Simulation summary

TiGe2O6 in P42/mnm, #136; r2SCAN+U; calculated smallest direct band-gap energy Eg,dir 2.18 eV
Rb3Y2ScSe6 in C2/m, #12; DFT-HSE06; calculated smallest direct band-gap energy Eg,dir 3.17 eV
ZnInGaSnO6 in R3, #146; DFT-HSE06; calculated smallest direct band-gap energy Eg,dir 3.32 eV; density 6.95 g/cm^3
Y2O(TeO3)2 in P42/ncm, #138; DFT-r2SCAN; calculated smallest direct band-gap energy Eg,dir 2.63 eV; bandgap calculated with spin–orbit coupling (SOC) 2.61 eV
PdO2 in R-3m, #166; DFT-HSE06; calculated smallest direct band-gap energy Eg,dir 3.29 eV; bandgap calculated with spin–orbit coupling (SOC) 2.90 eV
Zn3Ga2Te4 in Pmm2, #25; DFT-HSE06; calculated smallest direct band-gap energy Eg,dir 0.60 eV; bandgap calculated with spin–orbit coupling (SOC) 0.59 eV
Ga2GeTe2 in R3m, #160; HSE06+D3; calculated smallest direct band-gap energy Eg,dir 0.93 eV; density 5.67 g/cm^3; E_hull (compound itself excluded from the hull) 2 meV atom⁻¹
TlInS2-III in P63/mmc; DFT-HSE06; calculated smallest direct band-gap energy Eg,dir 1.98 eV [lab value: TlInS2 (monoclinic layered, C2/c): smallest direct gap = 2.28 eV (300 K, optical measurements)]
(SF3)(BF4) in P63mc, #186; DFT-HSE06; calculated smallest direct band-gap energy Eg,dir 7.98 eV
ZnTiMoO6 in Pbcn, #60; r2SCANh; calculated smallest direct band-gap energy Eg,dir 3.64 eV; bandgap calculated with spin–orbit coupling (SOC) 3.64 eV; density 5.31 g/cm^3; E_hull (compound itself excluded from the hull) 6 meV atom⁻¹
Be2GeSiP4 in I-4, #82; DFT-HSE06; calculated smallest direct band-gap energy Eg,dir 1.91 eV; bandgap calculated with spin–orbit coupling (SOC) 1.54 eV
MoNO2F5 in P1; DFT-HSE06; calculated smallest direct band-gap energy Eg,dir 5.32 eV
TiRuO4 in P21/c; DFT-r2SCAN; calculated smallest direct band-gap energy Eg,dir 0.24 eV
MgBeSe2 in I-42d, #122; DFT-HSE06; calculated smallest direct band-gap energy Eg,dir 3.65 eV; bandgap calculated with spin–orbit coupling (SOC) 3.52 eV; density 3.72 g/cm^3; E_hull (compound itself excluded from the hull) 45 meV atom⁻¹
Cu2ZnTiTe4 in P-42m, #111; HSE06+D3; calculated smallest direct band-gap energy Eg,dir 1.40 eV; density 6.12 g/cm^3
Si2(CN2)N2 in Cmc21; DFT-HSE06; calculated smallest direct band-gap energy Eg,dir 5.69 eV
Cs4Rb2Ti2O7 in P21/c; DFT-HSE06; calculated smallest direct band-gap energy Eg,dir 4.91 eV; bandgap calculated with spin–orbit coupling (SOC) 4.91 eV
rhombohedral perovskite KNbO3; DFT-HSE06; calculated smallest direct band-gap energy Eg,dir 4.62 eV
Sr2EuMgSi2O8 in P-3, #147; DFT-HSE06; calculated smallest direct band-gap energy Eg,dir 3.27 eV
LiIn3GaP3TeS in P2, #3; DFT-HSE06; calculated smallest direct band-gap energy Eg,dir 1.77 eV
K6Ta3Nb3O12(BO3)4 in Pmc21; DFT-HSE06; calculated smallest direct band-gap energy Eg,dir 3.95 eV; bandgap calculated with spin–orbit coupling (SOC) 3.78 eV
SnMoO4 in Cmmm, #65; DFT-HSE06; calculated smallest direct band-gap energy Eg,dir 1.38 eV
chalcopyrite MgGeP2; DFT-HSE06; calculated smallest direct band-gap energy Eg,dir 2.11 eV [lab value: MgGeP2 (sphalerite, F-43m): band gap = 2.0 eV]
Sr5Ga6O14 in P21/c; DFT-HSE06; calculated smallest direct band-gap energy Eg,dir 4.76 eV